compound	symmetry	system	expt.	functional	remark	result
Ni₃Sn₄	C2/m	Ni3Sn4-type structure, axes b < c < a, β = 105°	a = 12.214, b = 4.06, c = 5.219 Å (diffraction, on the paper's own axes)	RPBE	-	length of lattice vector a 12.414 angstrom; lattice parameter b 4.141 angstrom; cell parameter along the c axis 5.320 angstrom; lattice angle β 105.04 °
In₂O₃	Ia3̄	bixbyite-type structure	a = 10.118 Å (bulk)	r²SCAN	-	length of lattice vector a 10.159 angstrom
SrZrO₃ (perovskite, 8 f.u. cell, 1 Mg in place of Sr)	-	stress-free, space group Pm, pseudocubic axes a ≤ b ≤ c	-	LDA	not checked against measurements	length of lattice vector a 4.038 angstrom; lattice parameter b 4.043 angstrom; unit-cell edge length c 4.049 angstrom; Vf.u. 66.08 Å³; ⟨B–X–B⟩ angle (B = octahedral cation, X = bridging anion) 152.2 °; maximum absolute deviation of the lattice angles α, β, γ from 90° 1.0 °
zinc blende GaN co-doped with 4.17% Li and 8.33% Ti on the cation sites	-	stress-free, one quasi-random Ga42Ti4Li2N48 cell	-	LDA	not checked against measurements	unit-cell dimension a 4.467 angstrom
rutile-type TiO₂–ZrO₂ superlattice with (101) interfaces	-	1 and 3 cation planes in turn, stress-free, space group Pc, the ideal rutile cell's axes	-	LDA	not checked against measurements	length of lattice vector a 4.742 angstrom; lattice parameter b 4.764 angstrom; unit-cell edge length c 3.155 angstrom; Vf.u. 35.63 Å³; maximum absolute deviation of the lattice angles α, β, γ from 90° 0.2 °
Pd3Be	Cmcm	-	-	r²SCAN	-	length of lattice vector a 2.8738 angstrom; lattice parameter b 9.5421 angstrom; cell parameter along the c axis 7.6277 angstrom
zinc blende GaN with Li on 8.33% of the cation sites and Zr on 16.7% of the cation sites	-	stress-free, one quasi-random Ga36Zr8Li4N48 cell	-	r²SCAN	not checked against measurements	unit-cell dimension a 4.591 angstrom
beryllium-doped ZnO, hexagonal BN-like polymorph with planarity enforced, 25% cation-site doping	-	clamped to the wurtzite phase's (0001) plane at -2% biaxial strain, one quasi-random Zn36Be12O48 cell	-	r²SCAN	not checked against measurements	unit-cell dimension a 3.036 angstrom; cell parameter c 5.514 angstrom
layered hexagonal (held flat) ZnO with Ca on 8.33% of the cation sites	-	clamped to the wurtzite phase's (0001) plane at -2% biaxial strain, one quasi-random Zn44Ca4O48 cell	-	r2SCAN+rVV10	not checked against measurements	unit-cell dimension a 3.206 angstrom; cell parameter c 5.315 angstrom
ZnO:Sn with compensating cation vacancies, layered hexagonal with the layers fixed flat, cation-site fractions 4.17% Sn and 4.17% vacant	-	stress-free, one quasi-random Zn44Sn2O48 cell	-	LDA	not checked against measurements	unit-cell dimension a 3.378 angstrom; cell parameter c 4.448 angstrom
polar orthorhombic HfO₂ whose cation sites are 3.12% La and 3.12% Y, with 1.56% of the O sites vacant to compensate	-	stress-free, one quasi-random Hf30LaYO63 cell	-	r²SCAN	not checked against measurements	unit-cell dimension a 5.267 angstrom; lattice constant b 5.047 angstrom; cell parameter c 5.094 angstrom
cubic rocksalt (B1) Zn₀.₆₇Mg₀.₃₃O doped with cerium on 2.08% of the cation sites, charge-balanced by vacancies on 2.08% of the cation sites	-	stress-free, one quasi-random Zn30Mg16CeO48 cell	-	PBEsol	not checked against measurements	unit-cell dimension a 4.267 angstrom
Mg/Ti co-substituted AlN in the layered hexagonal phase, kept flat, with cation-site fractions of 8.33% and 8.33%, respectively	-	clamped to the wurtzite phase's (0001) plane at +3% biaxial strain, one quasi-random Al40Mg4Ti4N48 cell	-	LDA	not checked against measurements	unit-cell dimension a 3.225 angstrom; cell parameter c 4.226 angstrom
S-doped wurtzite ZnO (8.33% anion substitution)	-	stress-free, Zn48O44S4 cell	-	HSE06	not checked against measurements	unit-cell dimension a 3.295 angstrom; cell parameter c 5.302 angstrom
ZnO:Si with compensating cation vacancies, layered hexagonal with the layers fixed flat, cation-site fractions 2.08% Si and 2.08% vacant	-	stress-free, one quasi-random Zn46SiO48 cell	-	PBEsol	not checked against measurements	unit-cell dimension a 3.408 angstrom; cell parameter c 4.468 angstrom
Mg/Si co-substituted AlN in the layered hexagonal phase, kept flat, with cation-site fractions of 8.33% and 8.33%, respectively	-	clamped to the wurtzite phase's (0001) plane at -2% biaxial strain, one quasi-random Al40Mg4Si4N48 cell	-	r²SCAN	not checked against measurements	unit-cell dimension a 3.050 angstrom; cell parameter c 4.589 angstrom
manganese-doped ZnO, hexagonal BN-like polymorph with planarity enforced, 25% cation-site doping	-	stress-free, one quasi-random Zn36Mn12O48 cell	-	r2SCAN+rVV10	not checked against measurements	unit-cell dimension a 3.460 angstrom; cell parameter c 4.447 angstrom
8-formula-unit BaTiO₃ perovskite supercell with 4 La substituted for Ba and 4 Sc for Ti	-	one quasi-random cell, stress-free, space group Cc, pseudocubic axes a ≤ b ≤ c	-	PBEsol	not checked against measurements	length of lattice vector a 3.999 angstrom; lattice parameter b 3.999 angstrom; unit-cell edge length c 4.023 angstrom; Vf.u. 64.33 Å³; ⟨B–X–B⟩ angle (B = octahedral cation, X = bridging anion) 162.1 °; maximum absolute deviation of the lattice angles α, β, γ from 90° 0.3 °
ZnO:La with compensating cation vacancies, layered hexagonal with the layers fixed flat, cation-site fractions 4.17% La and 2.08% vacant	-	stress-free, one quasi-random Zn45La2O48 cell	-	PBEsol	not checked against measurements	unit-cell dimension a 3.433 angstrom; cell parameter c 4.510 angstrom
ZrO₂ (polar orthorhombic, No. 29) doped with La on 3.12% of cation sites and H on 1.56% of anion sites	-	stress-free, one quasi-random Zr31LaO63H cell	-	HSE06	not checked against measurements	unit-cell dimension a 5.280 angstrom; lattice constant b 5.074 angstrom; cell parameter c 5.101 angstrom
perovskite BaZrO₃:Ga,Nb (1 Ga_Zr + 1 Nb_Zr per 8 f.u.)	-	lowest arrangement found, stress-free, space group C2/m, pseudocubic axes a ≤ b ≤ c	-	PBEsol	not checked against measurements	length of lattice vector a 4.136 angstrom; lattice parameter b 4.136 angstrom; unit-cell edge length c 4.156 angstrom; Vf.u. 71.09 Å³; ⟨B–X–B⟩ angle (B = octahedral cation, X = bridging anion) 173.8 °; maximum absolute deviation of the lattice angles α, β, γ from 90° 0.1 °
zinc blende Al₀.₇₅Sc₀.₂₅N co-doped with 8.33% Ca and 8.33% Hf on the cation sites	-	stress-free, one quasi-random Al28Sc12Hf4Ca4N48 cell	-	r²SCAN	not checked against measurements	unit-cell dimension a 4.614 angstrom
La/W co-substituted Pca2₁ HfO₂ (La on 6.25% of cation sites, W on 3.12% of cation sites)	-	stress-free, one quasi-random Hf29La2WO64 cell	-	HSE06	not checked against measurements	unit-cell dimension a 5.284 angstrom; lattice constant b 5.076 angstrom; cell parameter c 5.099 angstrom
Mg/Nb co-substituted Pca2₁ ZrO₂ (Mg on 6.25% of cation sites, Nb on 12.5% of cation sites)	-	stress-free, one quasi-random Zr26Nb4Mg2O64 cell	-	LDA	not checked against measurements	unit-cell dimension a 5.194 angstrom; lattice constant b 4.984 angstrom; cell parameter c 5.009 angstrom
Be/Hf co-substituted AlN in the layered hexagonal phase, kept flat, with cation-site fractions of 8.33% and 8.33%, respectively	-	stress-free, one quasi-random Al40Be4Hf4N48 cell	-	r2SCAN+rVV10	not checked against measurements	unit-cell dimension a 3.298 angstrom; cell parameter c 4.232 angstrom
Ca/W co-substituted Pca2₁ HfO₂ (Ca on 3.12% of cation sites, W on 3.12% of cation sites)	-	stress-free, one quasi-random Hf30CaWO64 cell	-	r²SCAN	not checked against measurements	unit-cell dimension a 5.254 angstrom; lattice constant b 5.035 angstrom; cell parameter c 5.067 angstrom
wurtzite-type GaN with strontium substituted on 25% and silicon on 25% of the cation sites	-	stress-free, one quasi-random Ga24Sr12Si12N48 cell	-	LDA	not checked against measurements	unit-cell dimension a 3.311 angstrom; cell parameter c 5.219 angstrom
cubic rocksalt (B1) ZnO doped with aluminum on 4.17% of the cation sites, charge-balanced by vacancies on 2.08% of the cation sites	-	stress-free, one quasi-random Zn45Al2O48 cell	-	r²SCAN	-	unit-cell dimension a 4.255 angstrom
cadmium-doped ZnO, hexagonal BN-like polymorph with planarity enforced, 8.33% cation-site doping	-	clamped to the wurtzite phase's (0001) plane at +3% biaxial strain, one quasi-random Zn44Cd4O48 cell	-	r²SCAN	not checked against measurements	unit-cell dimension a 3.365 angstrom; cell parameter c 4.682 angstrom
Sr/Nb co-substituted Pca2₁ HfO₂ (Sr on 6.25% of cation sites, Nb on 12.5% of cation sites)	-	stress-free, one quasi-random Hf26Nb4Sr2O64 cell	-	HSE06	not checked against measurements	unit-cell dimension a 5.271 angstrom; lattice constant b 5.046 angstrom; cell parameter c 5.103 angstrom
iron-doped AlN, hexagonal BN-like polymorph with planarity enforced, 4.17% cation-site doping	-	stress-free, one quasi-random Al46Fe2N48 cell	-	r²SCAN	not checked against measurements	unit-cell dimension a 3.298 angstrom; cell parameter c 4.152 angstrom
zinc blende ZnO co-doped with 16.7% Li and 16.7% Ga on the cation sites	-	stress-free, one quasi-random Zn32Li8Ga8O48 cell	-	r2SCAN+rVV10	not checked against measurements	unit-cell dimension a 4.497 angstrom